- ordered InP<sub>0.5</sub>As<sub>0.5</sub> (space group #160): PET-OMat-S (machine-learned potential) (remark: without LO-TO splitting) top zone-centre optical mode 304 cm-1
- Tl<sub>3</sub>SbS<sub>3</sub> (space group #8): DFT-PBEsol (remark: without LO-TO splitting) top zone-centre optical mode 291 cm-1 [experiment: Tl3SbS3 (R3m): highest zone-centre phonon = 326 cm⁻¹ (powder, 77 K, infrared absorption)]
- CuNiSn<sub>4</sub> (space group #166): DFT-PBEsol (remark: without LO-TO splitting) top zone-centre optical mode 161 cm-1
- NaCl-type indium monoselenide, under biaxial strain of +0.75% in the (001) plane: DFT (r2SCAN) (remark: doubtful: the k-mesh, or the interpolation on it, may be too coarse; without LO-TO splitting) top zone-centre optical mode 103 cm-1 [experiment: unstrained InSe (gamma (layered), R3m): highest zone-centre phonon = 227 cm⁻¹ (Raman)]
- NaInGeO<sub>4</sub> (space group #82): DFT-PBEsol (remark: without LO-TO splitting) top zone-centre optical mode 772 cm-1
- ordered Hg<sub>0.75</sub>Zn<sub>0.25</sub>S (space group #121): GAM (remark: without LO-TO splitting) top zone-centre optical mode 264 cm-1
- AlB4N5 (space group R3m): PET-OMat-S+D3(BJ) (machine-learned potential) (remark: without LO-TO splitting) top zone-centre optical mode 1243 cm-1
- Ba<sub>2</sub>PtZnN (space group #123): DFT (LDA) (remark: without LO-TO splitting) top zone-centre optical mode 869 cm-1
- LiSrZnF<sub>6</sub> (space group #149), under biaxial strain of +0.75% in the (0001) plane: DFT-PBEsol (remark: without LO-TO splitting) top zone-centre optical mode 449 cm-1
- InGa6N7 (space group R3m): DFT-PBEsol (remark: without LO-TO splitting) top zone-centre optical mode 724 cm-1
- GeAs<sub>4</sub>STe<sub>6</sub> (space group #164): DFT (LDA) (remark: without LO-TO splitting) top zone-centre optical mode 238 cm-1
- Au<sub>7</sub>Sn (space group #225): DFT (r2SCAN) (remark: without LO-TO splitting) top zone-centre optical mode 135 cm-1
- ordered AlP<sub>0.5</sub>As<sub>0.25</sub>Sb<sub>0.25</sub> (space group #111): PET-OMAD-S (machine-learned potential) (remark: without LO-TO splitting) top zone-centre optical mode 394 cm-1
- 1T-vanadium disulfide (space group #164): r2SCAN+D3(BJ) (remark: without LO-TO splitting) top zone-centre optical mode 397 cm-1 [experiment: highest zone-centre phonon = 390 cm⁻¹ (powder, 5 K, far-infrared absorption in a CsI pellet)]
- Cd2MgSeTe2 (space group Imm2): DFT (LDA) (remark: without LO-TO splitting) top zone-centre optical mode 270 cm-1
- MgHg<sub>2</sub>Te<sub>3</sub> (space group #36): MACE-MPA-0 (machine-learned potential) (remark: without LO-TO splitting) top zone-centre optical mode 225 cm-1